Computed values

Calculations on trigonal Sn2SbAuSe5 in P3m1 with GGA-PBEsol (remark: doubtful: it includes the strain energy of another functional's geometry) yield an enthalpy of formation of -0.21 eV per atom. Calculations on NaNbO2 in P3m1 with MACE-MPA-0 (machine-learned potential) (remark: doubtful: it relaxed to a cell whose proportions differ from the given one's by over 8%) yield an enthalpy of formation of -1.82 eV per atom. With optB88-vdW, we obtain for monoclinic Li2Au3H6 in C2/m an enthalpy of formation of 0.02 eV per atom. With DFT-LDA, we obtain for trigonal ordered In0.5Sc0.5N in P3m1 an enthalpy of formation of -1.06 eV per atom. With GGA-PBEsol, we obtain for cubic ordered SrW0.5Mo0.5O3 in Fm-3m (remark: doubtful) an enthalpy of formation of -2.50 eV per atom. With GGA-PBEsol, we obtain for CsCl-type iron monosilicide an enthalpy of formation of -0.62 eV per atom. When FeSi (cubic, P213) is measured, the formation enthalpy is -80.4 kJ/mol, or -0.417 eV/atom. Calculations on Mn7PtPd6 in P4/mmm with GGA-PBEsol (remark: doubtful) yield an enthalpy of formation of -0.13 eV per atom. Calculations on orthorhombic ReVS3Te in Pmn21 with DFT-LDA (remark: doubtful: it includes the strain energy of another functional's geometry) yield an enthalpy of formation of -0.78 eV per atom. Calculations on trigonal HfZr2S6 in P-3m1 with GGA-PBEsol yield an enthalpy of formation of -1.37 eV per atom. With PBE+U, we obtain for hexagonal Li8VO5F in P63 an enthalpy of formation of -2.30 eV per atom. Calculations on PbCrBO4 in Pnma with PBE+U yield an enthalpy of formation of -2.34 eV per atom. With GGA-PBE, we obtain for Pt2Ni3 in I4/mmm an enthalpy of formation of -0.01 eV per atom. Calculations on scheelite calcium tungstate with GGA-PBE (remark: doubtful: it includes the strain energy of another functional's geometry) yield an enthalpy of formation of -2.63 eV per atom. In the lab, it shows a formation enthalpy of -392.5 kcal/mol (298 K). Calculations on monoclinic Ru2CoNiSi8 in P2/m with DFT-LDA (remark: doubtful: it includes the strain energy of another functional's geometry) yield an enthalpy of formation of -0.43 eV per atom. Calculations on hexagonal ordered W0.5Mo0.5Te2 in P-6m2 with rev-vdW-DF2 yield an enthalpy of formation of -0.15 eV per atom. Calculations on monoclinic FeMoPSb in Pm with vdW-DF-C09 (remark: doubtful) yield an enthalpy of formation of -0.13 eV per atom. Calculations on trigonal ordered Si0.5Ge0.5 in P3m1 with SevenNet-0 (machine-learned potential) yield an enthalpy of formation of -0.01 eV per atom. With SevenNet-l3i5 (machine-learned potential), we obtain for trigonal CrMnSTe in P3m1 an enthalpy of formation of -0.28 eV per atom. Calculations on a freestanding sheet of InGe2SbS5 with GGA-PBE yield an enthalpy of formation of -0.31 eV per atom. With PET-OMAD-S (machine-learned potential), we obtain for Ba3Zr2S4Te3 in I4mm an enthalpy of formation of -1.54 eV per atom. Calculations on NaTl-type lithium aluminide with GGA-PBE yield an enthalpy of formation of -0.19 eV per atom. In the lab, LiAl (Fd-3m) shows a formation enthalpy of -48.6 kJ/mol (experimental value quoted from Barin's thermochemical tables). With GGA-PBEsol, we obtain for LiPtGa2 in Fm-3m an enthalpy of formation of -0.64 eV per atom. With PET-OMat-S (machine-learned potential), we obtain for Mn3Zn2In in P4/mmm an enthalpy of formation of 0.09 eV per atom. Calculations on trigonal VMoI6 in P-31m with r2SCAN+rVV10 (remark: doubtful: it includes the strain energy of another functional's geometry) yield an enthalpy of formation of -0.81 eV per atom.